Computed values

aluminium arsenate (space group Cmcm) was studied in r2SCAN, where its volume per atom equals 10.5 Å3/atom. Experimentally, AlAsO4 (P3121) has a volume of 13.61 Å³/atom (173 K, diffraction). Within PBE, Co3Ni6S8 (space group R-3m) is found to have a volume per atom of 14.5 Å3/atom. Within r2SCAN, B2 AlPd is found to have a volume per atom of 14.2 Å3/atom. 15R-zinc sulphide was studied in HSE06, where its volume per atom equals 20.0 Å3/atom. Experimentally, it has a volume of 19.85 Å³/atom (15-layer polytype, diffraction). Within r2SCAN, Heusler MnCo2Ge is found to have a volume per atom of 11.5 Å3/atom. Within vdW-DF3-opt2, Y2PBr2 (space group R-3m) is found to have a volume per atom of 26.6 Å3/atom. Within r2SCAN, CsInSe2O6 (space group R-3m) is found to have a volume per atom of 18.3 Å3/atom. AlIr7 (space group P4/mmm) was studied in r2SCAN, where its volume per atom equals 14.1 Å3/atom. Within r2SCAN, LuLiCs2Cl6 (space group Fm-3m) is found to have a volume per atom of 28.2 Å3/atom. Within PBEsol, PbAgLa (space group P63mc) is found to have a volume per atom of 26.5 Å3/atom. Ba5Te2O11 (space group C2/m) was studied in r²SCAN+rVV10, where its volume per atom equals 16.3 Å3/atom. Within PBE, lithium peroxide (space group Fm-3m) (ISPIN = 1) is found to have a volume per atom of 8.4 Å3/atom. As measured, LiO (P63/mmc) has a volume of 8.37 Å³/atom (diffraction). Within r2SCAN, Ac2PdO4 (space group I4/mmm) is found to have a volume per atom of 16.2 Å3/atom. Within r²SCAN+rVV10, BeCdSi2Se6 (space group C222) is found to have a volume per atom of 23.6 Å3/atom. Cu2RbI3 (space group Cmcm) was studied in r²SCAN+rVV10, where its volume per atom equals 33.0 Å3/atom. TaSe2I2 (space group P-1) was studied in HSE06+D3, where its volume per atom equals 28.0 Å3/atom. Within r2SCAN, MgCs2H4 (space group I4/mmm) is found to have a volume per atom of 19.6 Å3/atom. In experiments on MgCs2H4 (Pnma), the volume is 23.59 Å³/atom (diffraction). cubic inverse perovskite Ba3SbN was studied in PBE, where its volume per atom equals 33.8 Å3/atom. Rh3PrGe7 (space group R-3c) was studied in r2SCAN, where its volume per atom equals 17.1 Å3/atom. Within r2SCAN, V2ScNa3O8 (space group C2/m) is found to have a volume per atom of 13.1 Å3/atom. In3Cs2Br9 (space group P-3m1) was studied in r²SCAN+rVV10, where its volume per atom equals 33.2 Å3/atom. Within r2SCAN, Cs2LiVO4 (space group Cmc21) is found to have a volume per atom of 18.9 Å3/atom. Experiment gives it a volume of 19.02 Å³/atom (diffraction). ordered Ba0.2Sr0.8O (space group I4/m) was studied in r2SCAN, where its volume per atom equals 18.0 Å3/atom. Within r2SCAN, NpAsSe (space group P21/m) is found to have a volume per atom of 23.7 Å3/atom. Dy5Pd2Cd (space group I4/mcm) was studied in r2SCAN, where its volume per atom equals 25.5 Å3/atom. Sn2CuIrTi2 (space group I-42d) was studied in r2SCAN, where its volume per atom equals 18.8 Å3/atom. alpha-titanium silicocarbide was studied in r2SCAN, where its volume per atom equals 12.0 Å3/atom. Measurements on it find a volume of 11.96 Å³/atom (diffraction). thallium magnesium chloride (space group Cmcm) (ISPIN = 1) was studied in r²SCAN+rVV10, where its volume per atom equals 24.0 Å3/atom. PdBa3O (space group R-3) was studied in r²SCAN+rVV10, where its volume per atom equals 31.9 Å3/atom. Within rev-vdW-DF2, Tl3NaOBr2 (space group Imm2) is found to have a volume per atom of 30.6 Å3/atom. Within BEEF-vdW, BaCeN2 (space group P4/nmm) is found to have a volume per atom of 21.5 Å3/atom. BaSi2O2N2 (space group Cmc21) was studied in r2SCAN, where its volume per atom equals 13.3 Å3/atom. In the lab, BaSi2O2N2 (Pbcn) shows a volume of 13.27 Å³/atom (diffraction).